DFT results

compound & symmetry & case & functional & remark & result & expt. \\
\hline
Y2Hf2Ir3 & R-3m & - & DFT-PBEsol & - & formation energy -0.83 eV/atom & - \\
tetragonal Pd1 Sn4 & P4/nbm & - & v2-sregTM & - & density of states within about 0.2 eV of the Fermi level 0.470 states/eV per atom & - \\
monoclinic Al5 Au1 Ni2 & P2 & - & DFT-PBEsol & - & density of states within about 0.4 eV of the Fermi level 0.315 states/eV per atom & - \\
trigonal Mo1 S2 Se2 Ti1 & P3m1 & neutral F interstitial defect, 24-atom supercell & DFT-r2SCAN & doubtful: the cell, or its vacuum, may be too small for this result & density of states within about 0.4 eV of the Fermi level 0.209 states/eV per atom & - \\
tetragonal O4 Sn2 Ti1 & P4_2/mbc & - & DD-r2SCANH & - & computed widest gap near the Fermi level 2.195 eV; computed gap between filled and empty levels 2.195 eV & band gap 1.5 eV (powder, surface photovoltage spectroscopy) \\
Ga3BN3P & P3m1 & (11-20) surface, 6.4 Å film & DFT-PBEsol & - & electron affinity 4.07 eV & - \\
orthorhombic Hf1 Nb2 Pd15 Si3 & Cmmm & - & HSE12 & - & computed band gap 0.00 eV & - \\
tetragonal Sn1 V1 W1 & I4/mmm & (101) slab, 12.5-Å-thick slab & vdW-DF3-opt1 & - & work function 4.16 eV & - \\
NaCaVO4 & Cmcm & Mo substituting for V, 1 in 4 & DFT (LDA) & doubtful & net spin moment of the cell 0.000 μB; largest spin moment on one atom 0.000 μB & - \\
Pd5InGe & P4/mmm & Ag substituting for Pd (12-fold site), 1 in 20 & DFT-PBEsol & - & substitution energy 0.24 eV & - \\
Ge2O3 & - & Se substituting for O in a sheet, 1 in 18 & rMS-RPBEl & - & computed widest gap near the Fermi level 3.417 eV; computed gap between filled and empty levels 3.417 eV & - \\
tetragonal Fe2 Mn5 Ni3 & P4/mmm & (110) slab, 4.0-Å-thick slab & DFT-HSE06 & - & work function 3.91 eV & - \\
trigonal ordered LiBa0.5Ca0.5P & P-3m1 & substitutional Cs impurity at the Ba site, 1-in-4 replacement & rSCAN & - & computed widest gap near the Fermi level 1.162 eV; computed gap between filled and empty levels 0.000 eV & - \\
orthorhombic As1 Bi3 S6 & Cmc2_1 & substitutional Te impurity at the S site (next to 1 As and 3 Bi), 1-in-24 replacement & DFT-r2SCAN & - & substitution energy 0.29 eV & - \\
tetragonal Cu2 Ta3 & I4/mmm & - & PET-OMAD-S (machine-learned potential) & - & formation energy 0.04 eV/atom & - \\
tetragonal Br4 Cs2 Mg1 & I4/mmm & - & DFT (LDA) & without LO-TO splitting & highest zone-center phonon 230 cm-1 & - \\
monoclinic Ge3 Si2 Sn1 & Pm & - & DFT (LDA) & doubtful: it includes the strain energy of another functional's geometry & formation energy 0.06 eV/atom & - \\
rhombohedral Al2 Cu2 Pt3 & R3m & substitutional Ag impurity at the Pt site (next to 3 Al, 3 Cu and 6 Pt), 8.33% Ag-doped & BEEF-vdW & - & density of states within about 0.4 eV of the Fermi level 0.419 states/eV per atom & - \\
tetragonal Hf1 Si1 Ta1 & P4/nmm & (100) slab, 5.7-Å-thick slab & HISS & - & density of states within about 0.2 eV of the Fermi level 0.606 states/eV per atom & - \\
tetragonal Ga1 Pd9 Zr2 & P4/mmm & substitutional Ta impurity at the Zr site, 1-in-4 replacement & PBEsol+DMFT & - & largest lasting moment of a d shell in the paramagnet 0.017 μB; largest instantaneous moment of a d shell 0.745 μB & - \\
monoclinic ordered Zr0.5Ti0.5Au3 & C2/m & substitutional Hf impurity at the Zr site, 1-in-4 replacement & PET-OMAD-S (machine-learned potential) & - & substitution energy 0.11 eV & - \\
tetragonal F5 K2 Na1 O1 Ti1 & I4mm & (100) slab, 11.7-Å-thick slab & SevenNet-l3i5 (machine-learned potential) & - & surface energy 0.39 J/m2 & - \\
monoclinic Co7 Hf3 Ni2 & C2/m & substitutional Ru impurity at the Ni site, 1-in-6 replacement & DFT-PBEsol & doubtful: two programs disagree under PBEsol & net spin moment of the cell 0.360 μB; largest spin moment on one atom 0.413 μB & - \\
Cr5Al & P4/mmm & - & DFT-PBEsol & doubtful & lowest optical phonon at the zone centre (negative if imaginary) 143.3 cm⁻¹ & - \\